Simulation summary

formula  space group  case  method  computed bandgap [eV]  experiment
NiPS3  C2/m, no. 12  (001) in-plane biaxial strain of -1%  HSE06 hybrid DFT  2.60  unstrained NiPS3 (C2/m): band gap = 1.6 eV
YLuSi2O7  C2/m  -1.5% biaxial strain in the (100) plane, other dimensions held  AM05  5.01  -
ScInN2  R-3m  +4.5% uniaxial strain along [1-100], other dimensions held  HSE06+D3(BJ)  2.62  -
CrN  I4/mmm, no. 139  under 2.5 GPa pressure  DFT (PBEsol)  0.00  -
hexagonal La2O2S  P-3m1, no. 164  under biaxial strain of +2.4% in the (11-20) plane, other dimensions fixed  DFT (PBEsol)  2.80  -
vacancy-ordered double perovskite Cs2TeCl6  Fm-3m  -  DFT (PBEsol)  2.56  optical gap = 3.15 eV (powder, 300 K, UV-vis absorption)
CoFe  R-3m, no. 166  uniaxial strain ε = +0.75% along [0001]  DFT (PBEsol)  0.00  unstrained CoFe (phase not stated): band gap = 0 eV (metallic, no gap)
Mo2ReS8V  Pmm2, no. 25  (010) in-plane biaxial strain of +2%  DFT-LDA  0.00  -
Ge5Si7  P3m1, no. 156  -  HSE06 hybrid DFT  0.78  -
C2SiZr  P63mc, no. 186  -  PBE0@PBE  1.93  -
GaLuO3  C2/m  -  HSE06@PBE  4.60  -
IPdSb  Pca21, no. 29  (001) in-plane biaxial strain of -1.5%  PBE+D3(BJ)  0.00  -
WMoS4  P-3m1  -  DFT (PBE)  0.87  WMoS4 (alloy, P63/mmc): band gap = 1.4 eV (photoluminescence at ambient conditions)
Cs2AgBiCl6 double perovskite  Fm-3m  -  HSE06 hybrid DFT  2.92  optical gap = 2.61 eV (UV-vis absorption)
InSbSeTe2  -  freestanding sheet, biaxial in-plane strain ε = +3%  HSE06@PBE  0.89  -
MoPt2Si3  Pmc21, no. 26  ε = -1.5% along [001], all other strain components zero  DFT (PBEsol)  0.00  -
CCa4I2Te  C2/m, no. 12  -  DFT (PBE)  0.91  -
AlCoNi  P3m1, no. 156  -  revPBE  0.00  -
BrIPb  P3m1, no. 156  (0001) in-plane biaxial strain of +0.8%  r2SCANh  3.27  -
AlAs2Ga3P2  Pm, no. 6  (001) in-plane biaxial strain of -1.6%  HSE06@PBE  1.78  -
B1 ClNa  -  -  HSE06@PBE  6.28  band gap = 8.5 eV (ClNa structure, approximate value)
O9Pb3Ti2Zr  Cm, no. 8  -  LDA+U  2.46  -
LiAgCl2  R-3m  -2% uniaxial strain along [0001]  PBE+D3(BJ)  2.70  -
AgAl  P63/mmc, no. 194  keeping the CoAl lattice  MS2  0.00  -